First-principles data

As2 Ba2 Cu1 Li1 (P-6m2, hexagonal), with the lattice vectors of LiBa2CuSb2
functional: MVS
calculated E_g (direct): 0.883 eV

ordered Ge0.875Si0.125 (R3m, rhombohedral)
functional: r2SCANh+SOC
calculated E_g (direct): 0.936 eV

Pt2 S5 Se1 Zr1 (P3m1, trigonal)
functional: rVV10
calculated E_g (direct): 0.915 eV

H1 N1 Ti1 (F-43m, cubic), with the lattice vectors of ZrNH
functional: HSE06
calculated E_g (direct): 1.383 eV

cadmium gallate (CdGa2O4) (P-42m, tetragonal), biaxial ε_∥ = +1.2%, (001) plane
functional: GGA-PBEsol
calculated E_g (direct): 1.423 eV
measured: unstrained CdGa2O4 (Fd-3m): band gap 3.5 eV (powder, diffuse reflectance)

BGaAl3As5 (Imm2)
functional: GGA-PBEsol
calculated E_g (direct): 0.690 eV

ordered SrTe0.2Se0.8 (I4/mmm, tetragonal), 1 GPa
functional: HSE06
calculated E_g (direct): 2.706 eV

Ac1 Cs1 Se1 Te1 (R3m, rhombohedral), -0.8% axial strain in the [0001] direction
functional: PBEsol+SOC
calculated E_g (direct): 1.963 eV

TaNbCo2Si2 (P-4m2), -1.5% biaxial strain in the (001) plane
functional: LDA
calculated E_g (direct): 1.177 eV

NaCl-type barium oxide, biaxial ε_∥ = -1.2%, (001) plane
functional: HSE06
calculated E_g (direct): 3.167 eV
measured: unstrained BaO (NaCl type, Fm-3m): smallest direct gap 3.98 eV (single crystal, 2 K, direct gap at X point)

ordered Mg0.4Zn0.6Se (R3m, rhombohedral)
functional: GW (G₀W₀@r2SCAN)
calculated E_g (direct): 2.965 eV

Al7P4Sb3 (R3m), on the lattice of Ga7P4Sb3
functional: BEEF-vdW
calculated E_g (direct): 0.418 eV

Cu4 Se4 Ti1 (I-42m, tetragonal)
functional: HSE06
calculated E_g (direct): 2.462 eV
measured: Cu4 Se4 Ti1 (cubic, sulvanite-related 2x2x2 superstructure, F-43c): smallest direct gap 1.31 eV (powder, diffuse reflectance)

Ag2 Ge1 Hg1 Te4 (I-42m, tetragonal), biaxial ε_∥ = +1.5%, (100) plane
functional: HSE06
calculated E_g (direct): 0.193 eV
total energy per atom referenced to zero strain: 2.291 meV atom⁻¹
average in-plane stress (tensile positive): 0.700 GPa

Al1 Ga2 P2 Sb1 (I-4m2, tetragonal)
functional: evGW0@r2SCAN
calculated E_g (direct): 1.479 eV

ordered Sc0.5Al0.5N (P4/mmm, tetragonal), 4 GPa
functional: HSE06
calculated E_g (direct): 1.774 eV

As6 Ga5 In1 (P31m, trigonal), ε = +3% along [11-20], all other strain components zero
functional: DD-RSH-CAM
calculated E_g (direct): 0.760 eV

Mo2SSeTe2 (R3m), -2.4% biaxial strain in the (0001) plane
functional: HSE06
calculated E_g (direct): 1.605 eV

monoclinic nitrogen dioxide
functional: HSE06+D3
calculated E_g (direct): 4.477 eV

Al5 In2 P3 Sb4 (R3m, rhombohedral)
functional: r²SCAN
calculated E_g (direct): 0.223 eV

GeSi5 (I-4m2), at 1 GPa
functional: SCAN0
calculated E_g (direct): 1.938 eV

C1 N2 O2 Y2 (P-3m1, trigonal), shear strain of +4.5% between the [11-20] and [1-100] directions
functional: HSE06
calculated E_g (direct): 5.181 eV

10H-SiC (P3m1), -0.5% biaxial strain in the (10-10) plane
functional: TASK
calculated E_g (direct): 3.913 eV
measured: unstrained SiC (cubic, F-43m): smallest direct gap 6.0 eV (300 K)

S2 Se1 Zn3 (Cmc2_1, orthorhombic)
functional: evGW0@r2SCAN
calculated E_g (direct): 3.613 eV

LaAuSn (F-43m)
functional: HSE06
calculated E_g (direct): 0.898 eV

YTeH (P-6m2), -2.4% uniaxial strain along [0001]
functional: DD-RSH-CAM
calculated E_g (direct): 2.094 eV

Cd3 In2 O6 (R3m, rhombohedral), with the lattice vectors of Mg3In2O6
functional: PBEsol+D3
remark: doubtful: the gap is so narrow that the bands may be crossed or inverted
calculated E_g (direct): 0.098 eV

yttrium scandate (YScO3) (R3c, rhombohedral)
functional: HSE06
calculated E_g (direct): 6.272 eV

Al1 B1 P1 Sb1 (R3m, rhombohedral)
functional: HSE06
calculated E_g (direct): 2.182 eV
hole conductivity effective mass (directional harmonic mean): 0.245 m_0

ordered In0.75Al0.25As (R3m, rhombohedral), +2.4% axial strain in the [11-20] direction
functional: r²SCAN
calculated E_g (direct): 0.390 eV

InAl2N3 (P3m1), +2% uniaxial strain along [0001], other dimensions held
functional: DD-PBE0
calculated E_g (direct): 2.196 eV

CsCdTlF4 (I4mm), on the lattice of CsMgTlF4
functional: GW (G₀W₀@PBEsol)
calculated E_g (direct): 6.109 eV